{"formula": "Mo3S4", "sg": "R-3, #148", "case": "under 9 GPa", "xc": "HSE06", "theoretical band-gap energy [eV]": 0.00, "experimental value": "Mo3S4 (Mo6PbS8 type, R-3) at ambient pressure: band gap = 0 eV (a metal, no gap)"}
{"formula": "RbCaSbBr6", "sg": "P312, #149", "xc": "GW (G0W0@r2SCAN)", "theoretical band-gap energy [eV]": 5.02}
{"formula": "SrCaTi4O10", "sg": "P1, #1", "case": "(100) in-plane biaxial strain of -2%", "xc": "HSE12", "theoretical band-gap energy [eV]": 5.10}
{"formula": "Mg3CdPbSeTe4", "sg": "Cm, #8", "xc": "HSE06", "theoretical band-gap energy [eV]": 2.26}
{"formula": "HfZrSiP", "sg": "P-6m2, #187", "xc": "WC", "theoretical band-gap energy [eV]": 0.00}
{"formula": "ScAsS", "sg": "P4/nmm, #129", "xc": "LAK", "theoretical band-gap energy [eV]": 0.00}
{"formula": "zincite (ZnO)", "case": "(10-10) in-plane biaxial strain of -2.4%", "xc": "r2SCANh", "theoretical band-gap energy [eV]": 2.11, "experimental value": "unstrained ZnO (P63mc): band gap = 3.2 eV (300 K)"}
{"formula": "C6H6N4O2", "sg": "P-1, #2", "case": "(001) in-plane biaxial strain of +1.5%", "xc": "HSE06+D3", "theoretical band-gap energy [eV]": 3.97}
{"formula": "MnCo4In3", "sg": "R-3m, #166", "case": "(0001) in-plane biaxial strain of +1%", "xc": "r2SCAN", "theoretical band-gap energy [eV]": 0.00}
{"formula": "VCoGe", "sg": "P63mc, #186", "xc": "r2SCAN", "theoretical band-gap energy [eV]": 0.00}
{"formula": "Hf2TaS5Te", "sg": "P3m1", "case": "-0.8% biaxial strain in the (0001) plane", "xc": "LDA", "theoretical band-gap energy [eV]": 0.00}
{"formula": "Zr2Nb2Ta4SiGe3", "sg": "I4mm, #107", "case": "+0.8% strain applied along the [001] axis", "xc": "r2SCAN", "theoretical band-gap energy [eV]": 0.00}
{"formula": "NaLi2Rh3Te6", "sg": "R-3, #148", "xc": "SCAN0", "theoretical band-gap energy [eV]": 1.34}
{"formula": "CsInI3", "sg": "R-3c, #167", "case": "with the lattice vectors of CsInBr3", "xc": "r2SCAN", "theoretical band-gap energy [eV]": 0.00}
{"formula": "CS2", "sg": "Pa-3, #205", "case": "under 1.5 GPa", "xc": "HSE06+D3(BJ)", "theoretical band-gap energy [eV]": 3.78}
{"formula": "Mg3HgZnS5", "sg": "R3m, #160", "case": "with the lattice vectors of Cd3HgZnS5", "xc": "HSE06", "theoretical band-gap energy [eV]": 2.06}
{"formula": "Ni5In2", "sg": "Cccm, #66", "xc": "HSE06", "theoretical band-gap energy [eV]": 0.00}
{"formula": "RbCrS2O8", "sg": "P-3, #147", "case": "+3.6% shear deformation between [0001] and [1-100]", "xc": "HSE06", "theoretical band-gap energy [eV]": 4.94}
{"formula": "CrMn2Fe", "sg": "Fm-3m, #225", "xc": "WC", "remark": "doubtful", "theoretical band-gap energy [eV]": 0.00}
{"formula": "TaO2", "sg": "I41/a, #88", "case": "+4.5% shear deformation between [110] and [001]", "xc": "LDA", "theoretical band-gap energy [eV]": 0.27, "experimental value": "TaO2 (P42/mnm): band gap = 0.3 eV (film, spectroscopic ellipsometry)"}
{"formula": "1T-PtSe2", "case": "-0.5% strain applied along the [11-20] axis", "xc": "LDA", "theoretical band-gap energy [eV]": 0.00, "experimental value": "PtSe2 (1T, P-3m1): band gap = 0.62 eV (film, bilayer, scanning tunneling spectroscopy)"}
{"formula": "Cr2Hf2C3", "sg": "R3m", "case": "+2% biaxial strain in the (10-10) plane", "xc": "TASK", "theoretical band-gap energy [eV]": 0.00}
{"formula": "SrRh2Se6", "sg": "P-31m, #162", "xc": "HISS", "theoretical band-gap energy [eV]": 0.00}
{"formula": "SrCa2MoN4", "sg": "Pmn21, #31", "xc": "r2SCAN", "theoretical band-gap energy [eV]": 2.98}
{"formula": "CsBaP", "sg": "P4/nmm, #129", "xc": "r2SCAN+D4", "theoretical band-gap energy [eV]": 1.44}
{"formula": "YHf2Al4", "sg": "I4/mmm", "case": "+0.8% biaxial strain in the (001) plane", "xc": "HSE06", "theoretical band-gap energy [eV]": 0.00}
{"formula": "Sc2SnGeSb2Te8", "sg": "Pm, #6", "xc": "HSE06", "theoretical band-gap energy [eV]": 0.66}
{"formula": "Cs3Ag3P2", "sg": "R-3m, #166", "xc": "HSE06", "theoretical band-gap energy [eV]": 2.14}
{"formula": "Cs2SnBr4I2", "sg": "I4/mmm", "xc": "HSE06", "theoretical band-gap energy [eV]": 1.97, "experimental value": "Cs2SnBr4I2 (alloy, Fm-3m): band gap = 1.63 eV (film, from diffuse reflectance spectra)"}
{"formula": "Cs2RbCrF6", "sg": "Fm-3m, #225", "xc": "HSEsol", "theoretical band-gap energy [eV]": 5.88}
{"formula": "TiPt2S6", "sg": "R-3", "xc": "B3PW91", "theoretical band-gap energy [eV]": 2.22}
{"formula": "La2SiO5", "sg": "C2/c, #15", "case": "(001) in-plane biaxial strain of +3%, no out-of-plane cell relaxation", "xc": "r2SCAN+SOC", "theoretical band-gap energy [eV]": 4.42, "experimental value": "La2SiO5 (P21/c): optical gap = 4.94 eV (undoped, indirect-allowed Tauc plot, diffuse reflectance)"}